alpha-SnSe (Pnma), sheet, 2 layers | LDA | E$_{vac}$ − E$_{VBM}$: 4.70 eV [measured: SnSe (orthorhombic (GeS-type, Pnma)): ionisation energy 4.92 eV ((100) face, XPS secondary cut-off)]
AlInN2 (Cm) | GGA-PBE | D$_{calc}$: 5.406 g/cm^3 | average distance from each atom to its closest neighbor: 1.970 Å | lattice parameter a: 5.803 Å | cell parameter along the b axis: 10.02 Å | unit-cell parameter c: 5.385 Å | β (conventional cell): 90.00 °
Ge$_{5}$STe$_{4}$(010) surface (Cm, #8), 6.1 Å film | GGA-PBE | E$_{vac}$ − E$_{VBM}$: 4.63 eV
In$_{4}$AsP$_{3}$ (P$\bar{4}$3m, #215) | GGA-PBE | formation energy per atom: -0.24 eV/atom
ScAuGe (P63mc), neutral Sc-on-Ge antisite, 36-atom cell | LDA (remark: doubtful: the average over energy may be far from the value at the Fermi level itself, and can even change the other way) | average DOS within approximately ±0.4 eV of the Fermi level: 0.313 states/eV per atom
Ag$_{4}$WO$_{4}$(001) surface (I4/mmm, #139), 9.7 Å film | r²SCAN | average distance from each atom to its closest neighbor: 2.111 Å | film thickness (nucleus to nucleus): 7.735 Å | minimum interatomic distance: 1.881 Å
Ba2TiSnO6 (Fm-3m) | vdW-DF2 | formation energy referenced to the Pm$\bar{3}$m phases of BaTiO$_{3}$ and BaSnO$_{3}$: -10.02 meV atom⁻¹
zirconium titanate (ZrTiO$_{4}$) (I$\bar{4}$m2, #119), substitutional Nb impurity at the Ti site, under -1% of biaxial strain in the (001) plane, 1 in 5 | GGA-PBEsol | lattice parameter a: 3.848 Å | unit-cell parameter c: 10.36 Å | avg. dopant–NN distance (6 neighbors): 1.988 Å | ΔV$_{atom}$/V$_{atom}$: 1.051 %